Simulation summary

We ran r2SCAN on PdLa$_{5}$Te$_{4}$ in No. 87 and found that its modulus of rigidity (G) is 19 GPa and its Young's modulus E is 51 GPa. We ran r2SCAN+rVV10 on ZrSc$_{2}$C$_{2}$ in No. 166 (remark: the magnetic order is undecided) and found that its largest atomic magnetic moment is 0.03 Bohr magnetons, its magnetization is 0.03 T and its absolute value of the spin polarization at E$_{F}$ is 10 %. We ran r2SCAN+rVV10 on SnTe$_{5}$(10$\bar{1}$) in No. 10 and found that its γ$_{surf}$ is 0.37 J/m². When RuTeS in Pbca is calculated with r2SCAN, the computed band gap E$_{g}$ is 0.81 eV. When Sn$_{2}$Ir$_{3}$Y in No. 183 is calculated with r2SCAN, the V/N is 20.0 Å³ per atom. We ran r2SCAN on Hf2ON2 in Pnma and found that its modulus of rigidity (G) is 122 GPa and its Young's modulus E is 314 GPa. When Cu$_{3}$RhCa$_{2}$ in No. 166 is calculated with r2SCAN, the density is 6.15 g/cc, the energy relative to the most stable decomposition products is -23 meV/atom, the cohesive energy of the solid is 3.81 eV/atom and the DOS at E$_{F}$ is 0.32 per eV per atom. We ran r2SCAN+rVV10 on the (0001) surface of Hf2Mg2ScNa in P-6m2 and found that its electron work function is 2.07 eV. When Ca2LaReO4(PO4)2 in I41/amd is calculated with r2SCAN, the density is 4.45 g/cc, the energy relative to the most stable decomposition products is 45 meV/atom and the cohesive energy of the solid is 5.96 eV/atom. We ran r2SCAN+rVV10 on paraelectric barium aluminate and found that its density is 4.11 g/cc, its energy relative to the most stable decomposition products is -13 meV/atom and its cohesive energy of the solid is 6.38 eV/atom. Experimentally, BaAl2O4 (P63) has a density of 3.99 g/cm³. We ran r2SCAN on La$_{3}$Sb$_{2}$Se$_{3}$(001) in No. 11 (remark: on (001), next to La and Se) and found that its E$_{a}$(H$_{2}$* dissociation, r2SCAN) is 1.81 eV, its r2SCAN E$_{act}$ for surface dissociation of H$_{2}$ (gas-phase initial state) is 1.71 eV, its r2SCAN energy of H$_{2}$ fragments coadsorbed on neighboring sites is 1.70 eV and its energy of the H$_{2}$ dissociation transition state with the r2SCAN functional is 1.71 eV. When TiGa$_{2}$O$_{5}$ in No. 14 is calculated with HSE06, the magnetization M is 0.00 μB per atom. We ran r2SCAN on Al$_{2}$Co$_{3}$Si in No. 164 and found that its modulus of rigidity (G) is 118 GPa and its Young's modulus E is 298 GPa. When diindium pentatelluride in No. 9 is calculated with HSE06+D3, the V/N is 32.7 Å³ per atom. As measured, In2Te5 (C2/c) has a volume of 35.19 Å³/atom (diffraction). We ran r2SCAN on Mn2InN in Cmcm and found that its largest atomic magnetic moment is 3.34 Bohr magnetons, its magnetization is 0.00 T, its absolute value of the spin polarization at E$_{F}$ is 0.00 % and its ferromagnetic stabilization energy relative to the lowest competing magnetic order is -217 meV per magnetic atom. We ran HSEsol on Cs16TlAg8Bi7Br48 in Fm-3m and found that its computed band gap E$_{g}$ is 1.38 eV.